Calculated properties

| Formula | Space group | Functional | Result | experiment |
|---|---|---|---|---|
| Li₄AlGa₃Se₈ | I4̄m2 | DFT-HSE06 | density ρ 4.033 g/cm3; average nearest-neighbour interatomic distance 2.444 Å; unit-cell edge length a 7.812 Å; cell parameter along the c axis 12.09 Å; avg. distance from Ga to its 4 NNs 2.430 Å; avg. distance from Al to its 4 NNs 2.408 Å | - |
| Y₃Cu₃PdGa₄ | Imm2 | DFT-r2SCAN | density ρ 7.028 g/cm3; average nearest-neighbour interatomic distance 2.648 Å; unit-cell edge length a 4.089 Å; cell parameter along the b axis 14.25 Å; cell parameter along the c axis 6.835 Å; avg. distance from Pd to its 6 NNs 2.782 Å | - |
| Ba₄Te₃SeS₄ | Cm | r2SCAN+D3(BJ) | density ρ 4.838 g/cm3; average nearest-neighbour interatomic distance 2.697 Å; unit-cell edge length a 8.912 Å; cell parameter along the b axis 8.839 Å; cell parameter along the c axis 10.36 Å; lattice angle β of the conventional cell 106.6 degrees | - |
| La₄Ru₄SnGeSi₂ | I4mm | DFT-r2SCAN | density ρ 7.371 g/cm3; average nearest-neighbour interatomic distance 2.688 Å; unit-cell edge length a 6.163 Å; cell parameter along the c axis 14.32 Å; avg. distance from Ge to its 4 NNs 2.525 Å; avg. distance from Sn to its 4 NNs 2.664 Å | - |
| Fr₆H₂Br₃F | Cm | DFT-HSE06 | density ρ 5.144 g/cm3; average nearest-neighbour interatomic distance 3.325 Å; unit-cell edge length a 25.68 Å; cell parameter along the b axis 4.902 Å; cell parameter along the c axis 8.733 Å; lattice angle β of the conventional cell 110.1 degrees | - |
| V₆Te₃Se | Amm2 | r2SCAN+D3(BJ) | density ρ 6.923 g/cm3; average nearest-neighbour interatomic distance 2.628 Å; unit-cell edge length a 4.572 Å; cell parameter along the b axis 4.571 Å; cell parameter along the c axis 17.61 Å; avg. distance from Te to its 5 NNs 2.763 Å | - |
| TiNbMoAl2 | P-1 | DFT-r2SCAN | density ρ 5.987 g/cm3; average nearest-neighbour interatomic distance 2.657 Å; unit-cell edge length a 5.293 Å; cell parameter along the b axis 5.299 Å; cell parameter along the c axis 6.906 Å; avg. distance from Ti to its 14 NNs 2.944 Å | - |
| NbIr₃AlSi | I4/mmm | DFT-r2SCAN | density ρ 14.31 g/cm3; average nearest-neighbour interatomic distance 2.567 Å; unit-cell edge length a 4.082 Å; cell parameter along the c axis 20.18 Å; avg. distance from Al to its 8 NNs 2.541 Å; avg. distance from Si to its 8 NNs 2.542 Å | - |
| Tl₃InTe₂ | Cm | DFT-PBEsol | density ρ 8.133 g/cm3; average nearest-neighbour interatomic distance 3.120 Å; unit-cell edge length a 24.25 Å; cell parameter along the b axis 4.485 Å; cell parameter along the c axis 7.796 Å; lattice angle β of the conventional cell 108.7 degrees | - |
| Sc₄IrCuAuIn | P2/m | DFT-r2SCAN | density ρ 8.239 g/cm3; average nearest-neighbour interatomic distance 2.782 Å; unit-cell edge length a 8.213 Å; cell parameter along the b axis 4.736 Å; cell parameter along the c axis 8.219 Å; lattice angle β of the conventional cell 109.6 degrees | - |
| CoCu7Pd | Imm2 | DFT-PBEsol | density ρ 9.658 g/cm3; average nearest-neighbour interatomic distance 2.489 Å; unit-cell edge length a 3.606 Å; cell parameter along the b axis 7.622 Å; cell parameter along the c axis 7.634 Å; avg. distance from Pd to its 12 NNs 2.577 Å | - |
| CaMgCo₃O₈ | Cm | DFT-r2SCAN | density ρ 4.546 g/cm3; average nearest-neighbour interatomic distance 1.888 Å; unit-cell edge length a 10.40 Å; cell parameter along the b axis 5.677 Å; cell parameter along the c axis 4.836 Å; lattice angle β of the conventional cell 109.2 degrees | - |
| GeTeSe | P2₁/c | rev-vdW-DF2 | density ρ 5.138 g/cm3; average nearest-neighbour interatomic distance 2.488 Å; unit-cell edge length a 7.155 Å; cell parameter along the b axis 7.867 Å; cell parameter along the c axis 6.914 Å; lattice angle β of the conventional cell 112.0 degrees | GeTeSe (α): density 5.6 g/cm³ |
| Bi₃SbO₂S₄ | Cm | DFT-r2SCAN | density ρ 6.642 g/cm3; average nearest-neighbour interatomic distance 2.400 Å; unit-cell edge length a 15.24 Å; cell parameter along the b axis 3.917 Å; cell parameter along the c axis 7.613 Å; lattice angle β of the conventional cell 90.38 degrees | - |
| GdPdCd | P-62m | DFT-PBEsol | density ρ 9.776 g/cm3; average nearest-neighbour interatomic distance 2.854 Å; unit-cell edge length a 7.511 Å; cell parameter along the c axis 3.922 Å; avg. distance from Cd to its 4 NNs 2.793 Å | a = 7.582, c = 3.918 Å (diffraction) |
| In₈SiGe₃O₄ | C2 | DFT-r2SCAN | density ρ 5.890 g/cm3; average nearest-neighbour interatomic distance 2.343 Å; unit-cell edge length a 7.747 Å; cell parameter along the b axis 11.55 Å; cell parameter along the c axis 7.744 Å; lattice angle β of the conventional cell 90.02 degrees | - |